cubic InP(110) slab (F-43m), 18.7 Å film / DFT (LDA) / E_vac − E_VBM: 5.32 eV; vs expt.: ionisation energy = 5.68 eV (single crystal, (110) face, photoelectric threshold)
KGeH3 (Pmn21), V_Ge⁰, 40-atom cell, from the pure elements / mBEEF (remark: doubtful: it includes the strain energy of another functional's geometry) / E_f: 0.97 eV
Zr2Ru3PdSi3(110) slab (Amm2), 5.3 Å film / r²SCAN+SOC / workfunction: 3.90 eV
Sc6GaN7 (I4/mmm) / PET-OMat-S (machine-learned potential) / incompressibility: 195 GPa
spinel CdRh2O4, Rh_Cd⁰, 28-atom cell / evGW0@r²SCAN / theoretical maximum bandgap in the neighbourhood of the Fermi energy: 1.361 eV / theoretical energy gap between occupied and unoccupied states: 1.361 eV
ordered TiPdNiIn0.5Al0.5 (P-4m2) / hybrid DFT (HSE06) / density of states N(E) averaged over approximately EF ± 0.4 eV: 0.543 states/eV per atom
Zr2CoSi2 (C2/m) / PET-OMat-S (machine-learned potential) / ΔEf: -0.90 eV per atom
ordered In0.6Al0.4P0.6Sb0.4 (Cm) / PET-MAD-S 1.6 (machine-learned potential) (remark: without LO-TO splitting) / highest optical phonon frequency at Γ: 406 cm-1
CoNiCu (P4mm) / DFT (r2SCAN) (remark: without LO-TO splitting) / highest optical phonon frequency at Γ: 286 cm-1
Mg2ScSn (P4/mmm), Sb_Sn, 1 in 8 / DFT-PBEsol / substitution energy: -0.02 eV
VMo6(0001) slab (R-3m), 6.3 Å film / hybrid DFT (HSE06) / theoretical band gap Eg: 0.00 eV
KTlAu2Te2 (P-3m1) / PET-MAD-S 1.6 (machine-learned potential) / ΔEf: -0.50 eV per atom
CsKLi2TiSe4 (P2) / MACE-MPA-0 (machine-learned potential) / arithmetic mean of the Voigt and Reuss shear moduli: 7.85 GPa / Young's modulus E in the Hill approximation: 20.18 GPa / highest zone-center phonon frequency of the computed cell: 364.7 cm-1 / K2Li2TiSe4–Cs2Li2TiSe4 mixing energy (C222 endmembers as reference): 4.119 meV per atom / isotropic Poisson ratio (VRH): 0.285 / longitudinal sound speed in the polycrystalline material: 2.820 km s⁻¹
UTcC2(001) slab (Pnma), 11.0 Å film / rVV10+SOC (remark: doubtful: it includes the strain energy of another functional's geometry) / surface energy γ: 2.87 J/m²
half-Heusler LiZnAs (F-43m), (110) surface, 12.5 Å film / hybrid DFT (HSE06) / theoretical Eg^dir: 1.577 eV; vs expt.: bulk LiZnAs (F-43m): band gap = 1.51 eV (300 K, optical absorption edge)
CuMoO4-III(010) slab, 4.8 Å film / PBEsol+SOC (remark: not the ground state) / net spin moment: 0.16 μB per atom
ordered In0.2Ga0.8P0.2As0.8(010) slab (Imm2), 8.1 Å film / hybrid DFT (HSE06) / theoretical Eg^dir: 1.826 eV
SiN (Pnnm) / HSE06+BSE / n(589 nm) with excitonic effects: 2.379; vs expt.: SiN (phase not stated): refractive index = 2.2 (at 1550 nm, LPCVD film, nominal composition)
MnC6N6H8O2 (C2/m), V_H⁰ (site 2 of 3), 46-atom cell / rVV10 / total spin magnetic moment of the cell: 9 μB / largest on-site spin moment: 4.288 μB
Cs2PdBi2 (C2/c), K_Cs (18-fold site), 1 in 12 / DFT (r2SCAN) / substitution energy: 0.32 eV
In2GaSe3 (C2/m), Si_In (next to 1 In and 3 Se), 1 in 12 / r²SCAN+D3(BJ) / unit-cell edge length a: 11.23 Å / b-axis lattice constant: 3.958 Å / lattice parameter c: 14.63 Å / mean dopant-site bond length (CN = 4): 2.465 Å / ΔV_atom/V_atom: -1.716 %
V2Rh3(110) slab (Immm), 8.6 Å film / DFT (r2SCAN) / surface energy γ: 2.31 J/m²
Ca2Ir4ZnP3 (P-4m2), neutral Ir vacancy (site 3 of 3), 30-atom cell / DFT (r2SCAN) / average displacement of first-nearest-neighbor atoms away from the defect site: -0.178 Å / max. displacement of host atoms: 0.585 Å
Cs2UI2Br4 (I4/mmm) / DFT-PBEsol / ΔEf: -1.59 eV per atom